Q: What does LDA give for Mo3AlC2 (P63/mmc) (+2.4% biaxial strain in the (0001) plane)?
A: The theoretical electronic band gap is 0.0 eV.

In experiments on Mo (Im-3m), the volume is 15.57 Å³/atom (diffraction).
Q: What does PBEsol give for Mo?
A: The volume per atom is 15 A^3/atom.

Q: What does PBE give for VWN2 (R-3m) (remark: doubtful)?
A: The ρ is 11.41 g/cm³, the mean nearest-neighbor separation is 2.101 Å, the lattice parameter a is 2.950 Å, the length of lattice vector c is 15.22 Å and the mean distance between the vanadium site and the 6 closest atoms is 2.077 Å.

Q: What does PBE give for ordered Ta₀.₅Nb₀.₅O₂ (Cmmm, #65)?
A: The DOS near E_F (about ±0.2 eV) is 0.483 states/eV per atom.

Task: estimate the PBEsol result for AlGaP2 (P-4m2) (-0.75% uniaxial strain along [110]).
Answer: frequency of the lowest Γ-point optical mode (negative values denote imaginary frequencies) 115.5 1/cm

Q: What does PBEsol give for ordered Hf₀.₅Zr₀.₅O₂ (Pc, #7) (-2.4% (001) biaxial strain, out-of-plane dimension fixed)?
A: The frequency of the lowest Γ-point optical mode (negative values denote imaginary frequencies) is 144.4 1/cm.

Q: What does PBE give for ordered W₀.₅Mo₀.₅N (P3̄m1, #164) (pressurized to 16 GPa)?
A: The lattice parameter a is 2.812 Å, the length of lattice vector c is 5.690 Å, the ρ is 13.12 g/cm³, the mean nearest-neighbor separation is 2.157 Å, the smallest first-neighbour distance of molybdenum is 2.162 Å and the d_max from Mo to its first coordination shell is 2.162 Å.

Task: estimate the PET-OMat-S (machine-learned potential) result for Ir3NiSi4 (R3).
Answer: ΔH_f -0.5 eV per atom

Task: estimate the PBE+D3(BJ) result for NaHZr₂O₅ (Cm, #8).
Answer: CBM effective mass 1.33 m₀

Experiment gives LaOI (P4/nmm) a volume of 26.12 Å³/atom (diffraction).
Task: estimate the SevenNet-0 (machine-learned potential) result for LaOI (P4/nmm, #129).
Answer: volume per atom 28 A^3/atom

Task: estimate the LAK result for PbZrO₃ (Amm2, #38) (biaxially strained by +0.8% in the (001) plane).
Answer: CBM effective mass 0.37 m₀

Task: estimate the vdW-DF2 result for Sr₂HfTiO₆ (I4/m, #87) (biaxially strained by -0.5% in the (001) plane).
Answer: volume per atom 14 A^3/atom